First-principles data

At the r2SCAN level, tetragonal Ru$_2$IrNi$_2$Al$_5$ (P4mm) (+3% uniaxial deformation along [100]) shows a volume of 12.9 Å³/atom.
At the PET-OMat-S (machine-learned potential) level, monoclinic NbW$_2$ (C2/m) shows a volume of 16.8 Å³/atom.
At the PBEsol level, CaCN2 (C2/m) shows a volume of 14.3 Å³/atom. In the lab, CaCN2 (R-3m) shows a volume of 14.54 Å³/atom (diffraction).
At the PBEsol level, orthorhombic PtSn$_4$ (Ccce) shows a volume of 23.4 Å³/atom. Experiment gives PtSn4 (Ccce) a volume of 23.39 Å³/atom (diffraction).
At the PBEsol level, Ta2NbW3C4 (Pm) shows a volume of 12.0 Å³/atom.
At the r2SCAN level, monoclinic Mg$_2$ZnO$_3$ (Cc) (-1.2% (001) biaxial strain) shows a lowest optical phonon at the zone centre (negative if imaginary) of 114.8 cm⁻¹, a mean electronic relative permittivity of 3.206 and a long-wavelength refractive index (mean over directions) of 1.790.
According to r2SCAN+SOC, orthorhombic Hf$_5$Sc$_3$In (Fmm2) has a density of states within about 0.4 eV of the Fermi level of 1.173 states/eV per atom.
At the r2SCAN level, Ba2SrAl2As4 (C2/m) shows a volume of 28.4 Å³/atom.